Formula; Symmetry; Method; Result; expt.
Sr2CdGe2OS6; P-421m; optB86b-vdW; "lattice constant a 9.630 Å; length of lattice vector c 6.199 Å"; a = 9.573 Å (tetragonal)
LiCrGe2O6; P21/c; r²SCANh; "lattice constant a 9.499 Å; b 8.715 Å; length of lattice vector c 5.333 Å; β 102.99 deg"; a = 9.792, b = 8.715, c = 5.335 Å (monoclinic pyroxene, low-temperature, 2 K, neutron powder diffraction, on the paper's own axes)
In6S7; P21/m; r²SCAN; "lattice constant a 9.168 Å; b 3.906 Å; length of lattice vector c 17.390 Å; β 101.98 deg"; a = 9.09, b = 3.887 Å (crystal structure determination, on the paper's own axes)
K3Ta2AsSe11; Cc; vdW-DF2; "lattice constant a 15.522 Å; b 13.421 Å; length of lattice vector c 10.345 Å; β 101.01 deg"; -
C16 Zr2Ni; I4/mcm; BLYP; "lattice constant a 6.563 Å; length of lattice vector c 5.338 Å"; a = 6.425, c = 5.299 Å (tetragonal, X-ray diffraction)
BiO(IO3); Pca21; HSEsol; "lattice constant a 5.575 Å; b 11.007 Å; length of lattice vector c 5.660 Å"; a = 5.658, b = 11.039, c = 5.748 Å (296 K, diffraction, on the paper's own axes)
PdGa; P213; HSE06; lattice constant a 4.911 Å; a = 4.88 Å (FeSi type (B20))
TmPt3; Pm-3m; MS2; lattice constant a 4.021 Å; a = 4.042 Å (ordered Cu3Au type)
β-FeB; Pnma; optB88-vdW; "lattice constant a 5.439 Å; b 2.940 Å; length of lattice vector c 3.989 Å"; a = 5.501, b = 2.948, c = 4.06 Å (powder X-ray diffraction, on the paper's own axes)
EuCdGeSe4; Ama2; PBEsol; "lattice constant a 10.557 Å; b 10.383 Å; length of lattice vector c 6.634 Å"; a = 10.752, b = 10.627, c = 6.674 Å (293 K, X-ray diffraction, on the paper's own axes)
Ca12Al14O33; I-4; RPBE; "lattice constant a 12.234 Å; length of lattice vector c 12.126 Å"; -
Pb5S2I6; C2/m; rev-vdW-DF2; "lattice constant a 14.435 Å; b 4.455 Å; length of lattice vector c 14.693 Å; β 98.00 deg"; a = 14.338, b = 4.437, c = 14.552 Å (single crystal, single-crystal X-ray diffraction, on the paper's own axes)
Mo2S3; P21/m; r²SCAN+D3; "lattice constant a 6.090 Å; b 3.190 Å; length of lattice vector c 8.627 Å; β 102.48 deg"; -
hcp Dy; -; PBEsol; "lattice constant a 3.540 Å; length of lattice vector c 5.533 Å"; a = 3.59, c = 5.65 Å (hcp, 298 K)
delafossite LaCuO2; R-3m; LAK; "lattice constant a 3.882 Å; length of lattice vector c 17.182 Å"; a = 3.833, c = 17.092 Å (delafossite)
chalcopyrite LiGaTe2; I-42d; HSE06; "lattice constant a 6.349 Å; length of lattice vector c 11.857 Å"; a = 6.338, c = 11.701 Å (chalcopyrite, 300 K, powder XRD)
rhombohedral SbI3; R-3; r²SCAN; "lattice constant a 7.559 Å; length of lattice vector c 21.480 Å"; a = 7.466, c = 20.89 Å (BiI3 type, rhombohedral, hexagonal axes)
spinel LiTi2O4; -; r²SCAN+rVV10; lattice constant a 8.365 Å; a = 8.403 Å (normal spinel, powder x-ray diffraction)
La3Te4; I-43d; r²SCAN+D3; lattice constant a 9.649 Å; a = 9.621 Å (Th3P4 type)
cubic double perovskite Sr2AlNbO6; -; HSE06+D3; lattice constant a 7.705 Å; a = 7.779 Å (295 K, X-ray powder diffraction)
V6O13; C2/m; optB88-vdW; "lattice constant a 11.923 Å; b 3.675 Å; length of lattice vector c 10.166 Å; β 100.73 deg"; a = 11.922, b = 3.68, c = 10.138 Å (on the paper's own axes)
Ba2V4Te3O18; C2/c; rVV10; "lattice constant a 20.150 Å; b 5.601 Å; length of lattice vector c 14.836 Å; β 98.98 deg"; -
NbF5; C2/m; SCAN; "lattice constant a 9.488 Å; b 14.319 Å; length of lattice vector c 4.971 Å; β 98.13 deg"; a = 9.627, b = 14.456, c = 5.128 Å (293 K, powder XRD, on the paper's own axes)
B1 RbH; -; revTPSS; lattice constant a 6.014 Å; a = 6.04 Å (NaCl type (B1))